At the DFT (r2SCAN) level, Sc$_2$In$_2$Zr$_3$N$_4$ in R-3m (treated as non-magnetic) shows a theoretical band gap of 0.00 eV.
According to DFT (r2SCAN), ZnBeTe$_2$ in P-4m2 has a density of 5.36 g cm⁻³, an energy above the convex hull of competing phases of 19 meV atom⁻¹ and an E$_{coh}$ per atom of 2.95 eV per atom.
At the r2SCAN with independent particles and HSE06's gap, where absorption reaches 1 per μm level, ZnBeO$_2$ in Pna2$_1$ (gap: HSE06, wavelength: 589, thickness: 500) shows a photon energy at which the absorption coefficient reaches 1 μm⁻¹ of 4.80 eV.
At the a calculation of Ce³⁺'s light (PBEsol ΔSCF and a learned potential's force constants) level, SrYSi$_4$N$_7$ in P6$_3$mc shows a spectral width of each of the two Ce³⁺ luminescence bands at T = 300 K of 393 meV.
According to DFT (r2SCAN), ThScGe in I4/mmm (remark: the magnetic order is undecided) has a magnetic moment per atom of 0.21 μ_B/atom.
At the RPBE level, UCu$_4$Au(111) in F-43m shows an adsorption energy of atomic hydrogen at the GGA-RPBE level of -0.39 eV, a *CO adsorption energy ΔE from RPBE of -0.87 eV and a RPBE adsorption energy of H relative to that of CO of 0.48 eV.
At the DFT (r2SCAN) level, YPuO4 in P4/mmm (remark: the magnetic order is undecided) shows a magnetic moment per atom of 0.50 μ_B/atom.
According to DFT (r2SCAN), CdSc$_2$O$_4$ in Fd-3m has a density of 4.86 g cm⁻³, an energy above the convex hull of competing phases of 2 meV atom⁻¹ and an E$_{coh}$ per atom of 6.04 eV per atom.
According to DFT (r2SCAN), ScCu$_4$Sn in F-43m has an E$_{form}$ of -0.20 eV per atom.
According to r2SCAN+rVV10, ordered Sr$_{0.25}$Ca$_{0.75}$O in Cmmm has a density of 3.89 g cm⁻³, an energy above the convex hull of competing phases of 29 meV atom⁻¹ and an E$_{coh}$ per atom of 5.69 eV per atom.
According to DFT (r2SCAN), TlGeIO$_6$ in P312 has an E$_{form}$ of -0.89 eV per atom.
According to DFT-PBE, RhSi$_2$ in Fm-3m has a magnetic moment per atom of 0.00 μ_B/atom.